Computed values

Q: What does MACE-MPA-0 (machine-learned potential) give for Be2Cd3Se5 [R3m, #160] (remark: without LO-TO splitting)?
A: The highest zone-center phonon frequency is 537 cm-1.

Task: estimate the r2SCAN+D3(BJ) result for TeP2O6F2 [P-3] (remark: without LO-TO splitting).
Answer: highest zone-center phonon frequency 1069 cm-1

Task: estimate the EAM (force field) result for TaAu5 [C2/m, #12] (biaxially strained by +3% in the (001) plane, cell otherwise fixed) (remark: doubtful: it relaxed to a cell whose proportions differ from the given one's by over 8%; without LO-TO splitting).
Answer: highest zone-center phonon frequency 113 cm-1

Q: What does PET-OMat-S (machine-learned potential) give for K2PbSnP2 [P3m1, #156] (remark: without LO-TO splitting)?
A: The highest zone-center phonon frequency is 291 cm-1.

Task: estimate the PET-MAD-S 1.6 (machine-learned potential) result for Ti4SeS [P-6m2, #187] (remark: without LO-TO splitting).
Answer: highest zone-center phonon frequency 368 cm-1

Task: estimate the r²SCAN result for Cu2ZnSiS2Te2 [C2, #5] (+0.75% biaxial strain parallel to (001)) (remark: without LO-TO splitting).
Answer: highest zone-center phonon frequency 452 cm-1

Task: estimate the GGA-PBEsol result for Ti2MoZr6N3 [C2/m] (remark: without LO-TO splitting).
Answer: highest zone-center phonon frequency 705 cm-1

Q: What does r²SCAN give for Cu2HgSnS4 [I-42m] (remark: without LO-TO splitting)?
A: The highest zone-center phonon frequency is 343 cm-1.

Q: What does PET-OMAD-S (machine-learned potential) give for ScZrRhCu [F-43m, #216] (+2.25% biaxial strain parallel to (001)) (remark: without LO-TO splitting)?
A: The highest zone-center phonon frequency is 246 cm-1.

Task: estimate the PET-OMAD-S (machine-learned potential) result for PdAu2In [P4/mmm, #123] (remark: without LO-TO splitting).
Answer: highest zone-center phonon frequency 162 cm-1

Q: What does HSEsol give for SnGeSe4 [Cmmm, #65] (remark: without LO-TO splitting)?
A: The highest zone-center phonon frequency is 249 cm-1.

Q: What does GGA-PBEsol give for Mg2Zn2S3Te [Amm2, #38] (remark: without LO-TO splitting)?
A: The highest zone-center phonon frequency is 382 cm-1.

Q: What does r²SCAN give for In5AlP4As2 [P3m1, #156] (+0.8% biaxial strain parallel to (0001)) (remark: without LO-TO splitting)?
A: The highest zone-center phonon frequency is 425 cm-1.

Task: estimate the DFT-LDA result for Ti2Pb [P6_3/mmc, #194] (remark: without LO-TO splitting).
Answer: highest zone-center phonon frequency 277 cm-1

Q: What does GGA-PBEsol give for SnPbGe4S2Te4 [Cm] (+3% biaxial strain in the (001) plane) (remark: without LO-TO splitting)?
A: The highest zone-center phonon frequency is 206 cm-1.

Task: estimate the GGA-PBEsol result for Ga2NP [Pmm2, #25] (remark: without LO-TO splitting).
Answer: highest zone-center phonon frequency 617 cm-1

Q: What does HSE give for HfRuCuSi2 [I-4m2] (remark: without LO-TO splitting)?
A: The highest zone-center phonon frequency is 529 cm-1.

Q: What does GGA-PBEsol give for CoCu5 [Cmmm] (remark: without LO-TO splitting)?
A: The highest zone-center phonon frequency is 269 cm-1.

Task: estimate the GGA-PBEsol result for Ga2Al2P3Sb [C2] (on the lattice of Ga2Al2As3Sb) (remark: without LO-TO splitting).
Answer: highest zone-center phonon frequency 379 cm-1

Task: estimate the PET-MAD-S 1.6 (machine-learned potential) result for MoRu7 [Fmm2] (remark: without LO-TO splitting).
Answer: highest zone-center phonon frequency 238 cm-1

Q: What does r²SCAN give for B-V2O5 [C2/c] (remark: without LO-TO splitting)?
A: The highest zone-center phonon frequency is 966 cm-1.
In the lab, V2O5 (Pmmn) shows a highest zone-centre phonon of 992 cm⁻¹ (Raman spectroscopy).

Q: What does SevenNet-l3i5 (machine-learned potential) give for LaHg3Al [I4mm] (+1% biaxial strain in the (001) plane) (remark: without LO-TO splitting)?
A: The highest zone-center phonon frequency is 271 cm-1.

Q: What does GGA-PBEsol give for TiRhPtAl [I-4m2, #119] (remark: without LO-TO splitting)?
A: The highest zone-center phonon frequency is 336 cm-1.

Q: What does SG4 give for Mg5S4Te [I-4m2, #119] (+1% biaxial strain parallel to (001)) (remark: without LO-TO splitting)?
A: The highest zone-center phonon frequency is 372 cm-1.

Q: What does rVV10 give for In3GaSe2S2 [R3m, #160] (remark: without LO-TO splitting)?
A: The highest zone-center phonon frequency is 270 cm-1.

Q: What does SevenNet-0 (machine-learned potential) give for ScCdAg2 [P4mm, #99] (remark: doubtful: it relaxed to a cell whose proportions differ from the given one's by over 8%; without LO-TO splitting)?
A: The highest zone-center phonon frequency is 183 cm-1.

Task: estimate the GGA-PBEsol result for Au4Co3 [I4/mmm, #139] (remark: without LO-TO splitting).
Answer: highest zone-center phonon frequency 252 cm-1

Task: estimate the HSE result for Zr3AuN [Pm-3m, #221] (remark: without LO-TO splitting).
Answer: highest zone-center phonon frequency 583 cm-1

Q: What does r²SCAN give for calcium indate [Cmcm, #63] (remark: without LO-TO splitting)?
A: The highest zone-center phonon frequency is 633 cm-1.

Q: What does r2SCAN+D3(BJ) give for Hf3Se2 [I4/mmm, #139] (with the lattice vectors of Hf3Te2) (remark: without LO-TO splitting)?
A: The highest zone-center phonon frequency is 205 cm-1.

Q: What does r²SCAN give for ZnRhF6 [R-3, #148] (remark: without LO-TO splitting)?
A: The highest zone-center phonon frequency is 613 cm-1.

Task: estimate the GGA-PBEsol result for TaNbCuNi [P4mm, #99] (remark: without LO-TO splitting).
Answer: highest zone-center phonon frequency 234 cm-1